When tetragonal TaIr5Al4 in P4/mmm is calculated with PET-OMAD-S (machine-learned potential), the cell volume per atom is 14 Å^3/atom. When cubic RbTcF6 in Fm-3m (+3% biaxial strain parallel to (110)) is calculated with LDA, the cell volume per atom is 24 Å^3/atom. When CsCl-type CoGa is calculated with r2SCAN, the unit-cell parameter a is 2.844 Å, the ρ is 9.287 g/cm3, the mean NN distance is 2.463 Å, the shortest Co nearest-neighbour distance is 2.463 Å and the longest Co–X distance (X = first-shell neighbor) is 2.463 Å. In experiments on it, a = 2.86 Å (B2). We ran optB88-vdW on monoclinic CaPbTeBr2 in P2/m and found that its orientationally averaged effective hole mass (harmonic average) is 0.833 mₑ, its GH is 11.68 GPa, its polycrystalline Young's modulus (Hill) is 29.86 GPa, its highest Γ-point phonon frequency of the simulation cell is 200.0 cm^-1, its ΔH_mix relative to Pb2TeBr2 (R-3m) and Ca2TeBr2 (R-3m) is -0.661 meV per atom and its Voigt-Reuss-Hill Poisson ratio ν_VRH is 0.278. When tetragonal Zn2AsBr in P-4m2 is calculated with LDA, the calculated Eg is 0.9 eV. When cubic MoNb6In in Pm-3 is calculated with HSE06 (remark: doubtful: it includes the strain energy of another functional's geometry), the formation energy from the elements is -0.1 eV atom⁻¹. We ran PET-OMat-S (machine-learned potential) on rhombohedral CrMoSi3C5 in R3m and found that its formation energy from the elements is 0.1 eV atom⁻¹. We ran r2SCAN on Hf2Si2SeS in P4mm (on the lattice of Hf2Ge2SeS) (remark: without LO-TO splitting) and found that its highest-frequency Γ mode without LO–TO splitting is 333 cm^-1. We ran HSEsol on hexagonal CsBeSb in P-6m2 and found that its calculated smallest direct gap is 1.296 eV. We ran optB86b-vdW on orthorhombic V5Ir in Cmmm and found that its formation energy from the elements is -0.3 eV atom⁻¹. When trigonal Sn3S2Se4 in P-3m1 is calculated with rVV10, the cell volume per atom is 26 Å^3/atom. When cubic potassium tantalate in Pm-3m is calculated with PBEsol+SOC, the calculated smallest direct gap is 2.504 eV. Measurements on it find a smallest direct gap of 4.15 eV (295 K, spectroscopic ellipsometry). When orthorhombic BaSrZnP2 in Cmc21 is calculated with r2SCAN, the electron effective mass is 0.35 mₑ. When tetragonal NaAg4Br5 in I4/mmm (-1.6% biaxial strain parallel to (001)) is calculated with optB88-vdW, the calculated Eg is 0.7 eV. We ran TPSS on hexagonal Mg6AgGa2 in P-62m and found that its D(E) averaged from about 0.2 eV below to about 0.2 eV above EF is 0.360 states/eV per atom. We ran PBEsol on orthorhombic Rb2PdF3Cl in Amm2 (shear strain of +6.75% between the [001] and [010] directions) (remark: without LO-TO splitting) and found that its highest-frequency Γ mode without LO–TO splitting is 511 cm^-1.